DFT results

Formula & Space group & System & Theory & Remark & Theoretical bandgap energy [eV] & observed \\
\hline
CaIn2CdCl6 & R3 & - & HSE06 & - & 4.42 & - \\
hexagonal lanthana & - & +1.5% shear strain between [1-100] and [0001] & optB88-vdW & - & 3.80 & unstrained La2O3 (P-3m1): band gap 5.4 eV \\
Zn$_{2}$Cd$_{3}$MgS$_{6}$ & Cm, No. 8 & - & TPSSh & - & 2.47 & - \\
barium titanium selenide & P3m1, No. 156 & - & HSE06 & - & 1.13 & BaTiSe3 (P31c): band gap 0.2 eV (lowest absorption edge in polarised infrared transmission) \\
Al$_{6}$Si$_{5}$ & R$\bar{3}$c, No. 167 & -1% uniaxial strain along [0001] & GW (G0W0@HSE06) & - & 0.97 & - \\
rhombohedral aluminum carbide & R$\bar{3}$m, No. 166 & - & HSE06 & - & 2.18 & band gap 2.3 eV (single crystal, optical absorption) \\
Pb$_{4}$O$_{2}$TeSe & Amm2, No. 38 & - & HSE06 & - & 0.92 & - \\
manganese & Pm$\bar{3}$n, No. 223 & - & PBEsol & - & 0.00 & Mn (P4132): band gap 0 eV (a metal, no gap) \\
lead carbonate & Pmmn, No. 59 & - & revPBE0 & - & 5.65 & PbCO3 (Pnma): band gap 4.4 eV \\
RbMgCuTe2 & I-4m2 & - & r2SCAN & - & 2.11 & - \\
lead(II) oxide & Amm2, No. 38 & - & LDA & doubtful: it relaxed to a cell whose proportions differ from the given one's by over 8% & 0.00 & PbO (α-PbO litharge, tetragonal, P4/nmm): band gap 1.92 eV \\
sphalerite zinc telluride & - & +2.25% shear strain between [110] and [001] & r2SCAN & - & 1.72 & unstrained ZnTe (cubic, F-43m): band gap 2.26 eV (300 K) \\
CrAg$_{2}$Se$_{2}$F & Pmmn, No. 59 & spins alternating (010) planes & HSE06 & - & 0.59 & - \\
Sn$_{3}$TaSSe$_{7}$ & P3m1, No. 156 & -0.5% biaxial strain in the (0001) plane & HSE06+D3(BJ) & - & 0.00 & - \\
ordered In$_{0.4}$Al$_{0.6}$As$_{0.6}$P$_{0.4}$ & Imm2, No. 44 & - & HSE06 & - & 1.91 & - \\
HgP$_{2}$ & P6$_{3}$/mmc, No. 194 & - & HSE06+D3 & - & 0.36 & - \\
Rh$_{3}$PtCo$_{4}$ & R3m, No. 160 & at 5 GPa & PBEsol & - & 0.00 & - \\
ordered ScCo$_{2}$Sn$_{0.5}$Ge$_{0.5}$ & P4/nmm, No. 129 & on the lattice of Sc2Ir4SnGe & LDA & - & 0.00 & - \\
C$_{20}$H$_{18}$ & C2, No. 5 & at 1.5 GPa & HSE06+D3(BJ) & - & 3.68 & - \\
NiCuO$_{2}$ & Pmmm, No. 47 & -1% uniaxial strain along [010] & HSE06 & - & 0.00 & NiCuO2 (phase not stated): band gap 2.4 eV (sol-gel film on p-Si) \\
InNi$_{2}$La$_{2}$ & P4/mbm, No. 127 & +3.6% biaxial strain in the (100) plane, other dimensions held & r2SCAN & - & 0.00 & unstrained InNi2La2 (tetragonal Mo2FeB2 type, P4/mbm): band gap 0 eV (metallic, no gap) \\
KGaBr6 & P1 & - & MVS & - & 2.62 & - \\
Ba3CdO4 & Cmmm & on the lattice of Ba3SrO4 & LDA & - & 1.21 & - \\
Bi$_{2}$NiSc & P4/nmm, No. 129 & at 1 GPa & PBEsol & - & 0.00 & - \\
Ti5Co6Cu & Immm & +3% uniaxial strain along [001] & PBEsol & - & 0.00 & - \\
In3Al2As5 & R3m & - & LDA (VWN) & doubtful: the gap is so narrow that the bands may be crossed or inverted & 0.11 & - \\
ordered In$_{0.8}$Al$_{0.2}$P$_{0.6}$As$_{0.4}$ & Imm2, No. 44 & - & HSE06 & - & 1.17 & - \\
PdPtHf$_{4}$ & P4/mmm, No. 123 & +1.5% biaxial strain in the (001) plane, other dimensions held & PBEsol & - & 0.00 & - \\
alpha-CsReO4 & I41/amd & - & LDA & - & 4.12 & - \\
chalcopyrite BeGeN$_{2}$ & - & - & HSE03 & - & 4.24 & BeGeN2 (Pmc21): band gap 4.9 eV (powder, diffuse reflectance) \\
1T-MoS2 & P-3m1 & at 4 GPa & rev-vdW-DF2 & - & 0.00 & - \\
CsSbTe$_{2}$ & R3m, No. 160 & +2.4% shear strain between [0001] and [11-20] & HSE06 & - & 1.09 & - \\